Simulation summary

[mBJ] cubic Ba2ZrSnO6 (space group Fm-3m, cubic): electron effective mass m* = 0.45 m_0
[GLLB-SC] SnSi3O8 (space group Cmmm): directional harmonic mean hole mass ⟨1/mh*⟩⁻¹ = 1.741 m_0
[DFT-PBEsol] trigonal InGa3Al2N6 (space group P3m1, trigonal), under biaxial strain of -1.5% in the (0001) plane: electron effective mass m* = 0.21 m_0
[DFT-PBEsol] wurtzite CdSe (space group P63mc): V/N = 28 A^3/atom [lab value: volume 28.05 Å³/atom (diffraction)]
[DFT-PBEsol] rhombohedral ordered InP0.25As0.5Sb0.25 (space group R3m, rhombohedral), under biaxial strain of +3% in the (0001) plane: V/N = 30 A^3/atom
[PET-OMAD-S (machine-learned potential)] CuAu-ordered GaInP2 (space group P-4m2): C44 = 45.26 GPa, Poisson's ratio νH in the Hill approximation = 0.290, Vickers hardness predicted by an empirical model = 5.215 GPa, longitudinal wave velocity of the polycrystalline aggregate = 5.087 km s⁻¹, transverse acoustic velocity vT in polycrystalline form = 2.766 km s⁻¹, Debye temperature from elastic wave velocities = 324.6 K
[DFT-PBEsol] tetragonal ordered CaTi0.5Zr0.5O3 (space group P4/mcc, tetragonal), at the lattice parameters of Sr2TiZrO6: avg. NN distance rNN = 2.102 Å, avg. NN distance at the Ca site (12 neighbors) = 2.842 Å
[hybrid DFT (HSE06)] rhombohedral Sb2Se2Te (space group R3m, rhombohedral), under biaxial strain of +1% in the (0001) plane (remark: doubtful: the step to a band edge, which was taken from another method's bands, may not hold here): computed lowest direct bandgap = 0.209 eV
[DFT (LDA)] trigonal La2O3 (space group P-3m1, trigonal): lowest zone-centre optic mode frequency (negative when imaginary) = 108.1 cm⁻¹, ⟨ε∞⟩ = 4.899 [lab value: electronic permittivity 4 (from refractive index squared)]
[DFT-PBEsol] Mn2SiO4 (space group Fd-3m) (remark: not the ground state): theoretical density = 4.622 g cm⁻³, avg. NN distance rNN = 1.812 Å, cell length a = 8.342 Å, avg. NN distance at the Mn site (6 neighbors) = 2.167 Å [lab value: Mn2SiO4 (tephroite, Pnma): density 4.1 g/cm³]
[rev-vdW-DF2] trigonal MoSnS2Se2 (space group P3m1, trigonal) (remark: doubtful): electronic density of states near the Fermi level (within about 0.2 eV) = 0.252 states/eV per atom
[rev-vdW-DF2] tetragonal PMnO3 (space group P4mm, tetragonal) (remark: not the ground state; doubtful): electronic density of states near the Fermi level (within about 0.4 eV) = 0.655 states/eV per atom
[DFT-PBE] Mn2AlB2 MAB phase: longest Al–X distance (X = first-shell neighbor) = 2.281 Å
[DFT (r2SCAN)] Re3MoO12 (space group Cmmm): electronic density of states near the Fermi level (within about 0.4 eV) = 0.193 states/eV per atom
[DFT-PBE] YCuOTe (space group P3m1): cell length a = 4.006 Å, c = 6.178 Å, theoretical density = 5.726 g cm⁻³, avg. NN distance rNN = 2.253 Å
[DFT-PBEsol] orthorhombic ordered InP0.25Sb0.75 (space group Pmm2, orthorhombic): cell length a = 4.493 Å, lattice parameter b = 9.004 Å, c = 6.349 Å, theoretical density = 5.531 g cm⁻³, avg. NN distance rNN = 2.690 Å
[r²SCANh] triclinic CuMnO2 (space group P-1, triclinic), at a pressure of 4.5 GPa: computed energy gap = 1.7 eV
[SCAN] orthorhombic PbSnPF (space group Amm2, orthorhombic): computed energy gap = 0.0 eV
[PET-MAD-S 1.6 (machine-learned potential)] Hf2Zr3O10 (space group R-3m), -1% uniaxial strain along [0001]: strain-induced change in total energy = 0.778 meV/atom, stress along the uniaxial loading direction (positive for tension) = -2.263 GPa
[DFT-PBE] cubic CdTe (space group Fm-3m, cubic), at the lattice parameters of MnTe: B0 = 109 GPa [lab value: unstrained CdTe (F-43m): bulk modulus 42.4 GPa]
[PBE+D3(BJ)] trigonal ordered Hf0.25Zr0.75Se2 (space group P-3m1, trigonal): V/N = 24 A^3/atom
[HSE06@PBE] tetragonal Pb2SrCl6 (space group I4/mmm, tetragonal), at the lattice parameters of Pb2CaCl6: computed lowest direct bandgap = 4.093 eV
[DFT-PBEsol] cubic Ge3N4 (space group I-43d, cubic): electron effective mass m* = 0.21 m_0
[DFT (LDA)] LiBS2 (space group P3m1), +2% uniaxial strain along [0001]: avg. transverse strain εT = -0.220 %